Compound & Symmetry & Case & Theory & Result & measured \\
\hline
Sr$_{2}$HFCl$_{2}$ & #115 & - & DFT-HSE06 & a-axis length 4.133 Å; unit cell dimension c 6.977 Å & - \\
MoPd$_{5}$ & - & film with its surfaces parallel to the (10$\bar{1}$0) planes, film thickness ca. 8 Å, Miller–Bravais indices {11-20} in the underlying hexagonal lattice & DFT-PBEsol & a-axis length 4.434 Å; b-axis lattice constant 4.763 Å; nearest-neighbor distance averaged over all atoms 2.674 Å; thickness between the outermost atoms 6.752 Å & - \\
RbO$_{2}$F$_{2}$ & #12 & - & DFT-PBEsol & a-axis length 6.690 Å; b-axis lattice constant 4.400 Å; unit cell dimension c 6.940 Å; density 2.527 g/cc; nearest-neighbor distance averaged over all atoms 1.810 Å; lattice angle β of the conventional cell 90.04 degrees & - \\
chalcopyrite zinc silicon arsenide & - & copper on the silicon site (Cu$_{\mathrm{Si}}$), 1 out of 10 & DFT-r2SCAN & a-axis length 5.567 Å; unit cell dimension c 11.06 Å; mean distance between the dopant and its 4 nearest neighbours 2.351 Å; relative variation of the volume per atom -0.217 % & - \\
nickel(II) oxide & #166 & lead on the nickel site (Pb$_{\mathrm{Ni}}$), 1 out of 14 & DFT-PBEsol & a-axis length 2.980 Å; unit cell dimension c 7.229 Å; mean distance between the dopant and its 6 nearest neighbours 2.389 Å; relative variation of the volume per atom 6.013 % & - \\
PdAg$_{5}$ & #65 & nickel on the palladium site (Ni$_{\mathrm{Pd}}$), 1 out of 6 & DFT-r2SCAN & a-axis length 4.118 Å; b-axis lattice constant 11.93 Å; unit cell dimension c 4.080 Å; mean distance between the dopant and its 12 nearest neighbours 2.827 Å; relative variation of the volume per atom -0.685 % & - \\
TlHgAsS$_{3}$ & #64 & - & DFT-PBEsol & a-axis length 8.152 Å; b-axis lattice constant 9.114 Å; unit cell dimension c 15.94 Å & a = 8.123, b = 9.135, c = 16.188 Å (diffraction, on the paper's own axes) \\
BaZnGa & #194 & cesium on the barium site (Cs$_{\mathrm{Ba}}$), 1 out of 8 & DFT-r2SCAN & a-axis length 4.401 Å; unit cell dimension c 10.43 Å; mean distance between the dopant and its 12 nearest neighbours 3.726 Å; relative variation of the volume per atom 1.595 % & - \\